Simulation summary

LAK predicts that AgCuSb (F-43m, #216) (-3% biaxial strain in the (001) plane) has a theoretical band gap of 0.0 eV.
r²SCAN+SOC gives HfTi4NbN6 (P4/mmm, #123) an average DOS within approximately ±0.4 eV of the Fermi level of 0.419 states/eV per atom.
DFT (PBEsol) gives Ga2Si2O7 (C2/m, #12) a formation energy from the elements of -2.4 eV/atom.
PET-MAD-S 1.6 (machine-learned potential) predicts that NaRa2O6Cl (Fm-3m, #225) has a polycrystalline longitudinal sound velocity of 4.577 km s⁻¹, a polycrystalline transverse sound velocity of 2.691 km s⁻¹ and a Debye temperature derived from elastic moduli of 373.8 K.
In the lab, LaFeGe3 (I4mm) shows a = 4.368, c = 9.985 Å (powder X-ray diffraction). DFT (r2SCAN) predicts that LaFeGe3 (I4mm) has a lattice parameter along the a axis of 4.340 Å, a c of 9.964 Å, a density of 7.302 g/cm3, a mean NN distance of 2.468 Å, a minimum first-shell distance around La of 3.125 Å and a maximum distance from La to its first-shell neighbors of 3.492 Å.
r²SCAN+rVV10 predicts that Zr2AuAg (Pmm2, #25) has a theoretical band gap of 0.0 eV.
PET-OMAD-S (machine-learned potential) predicts that Sc3Ru2Tl (P4/mmm) has a VRH shear modulus G of 50.14 GPa, a Hill Young's modulus EH of 129.4 GPa, an elastic modulus C11 of 218.3 GPa, an elastic modulus C12 of 56.74 GPa, an elastic modulus C13 of 74.48 GPa and an elastic modulus C33 of 114.8 GPa.
SCAN predicts that Sc2Ga3AlN6 (Cmmm, #65) has a theoretical smallest direct gap of 1.331 eV.
hybrid DFT (HSE06) predicts that Nb5Ir (Cmmm) (on the lattice of V5Ir) (remark: without LO-TO splitting) has a highest Γ-point phonon frequency of 367 cm⁻¹.
GFN1-xTB (tight binding) gives Nb8Cu (I4/mmm, #139) a volume per atom of 19 A^3/atom.
vdW-DF3-opt1 predicts that ZrIrP (P-62m, #189) has an average DOS within approximately ±0.2 eV of the Fermi level of 0.700 states/eV per atom.
SevenNet-l3i5 (machine-learned potential) predicts that TiWSi (I4mm) has a volume per atom of 15 A^3/atom.
hybrid DFT (HSE06) gives InGaAl4N3P3 (Cm) (-3% uniaxial strain along [100]) a theoretical band gap of 1.3 eV.
MS-PBEl gives CaFe2Si2N (I4/mmm, #139) a volume per atom of 14 A^3/atom.
vdW-DF3-opt1 gives Y2CS (R-3m) a volume per atom of 18 A^3/atom.
r²SCAN+SOC predicts that MgRh6Si4 (P-6m2, #187) has a formation energy from the elements of -0.8 eV/atom.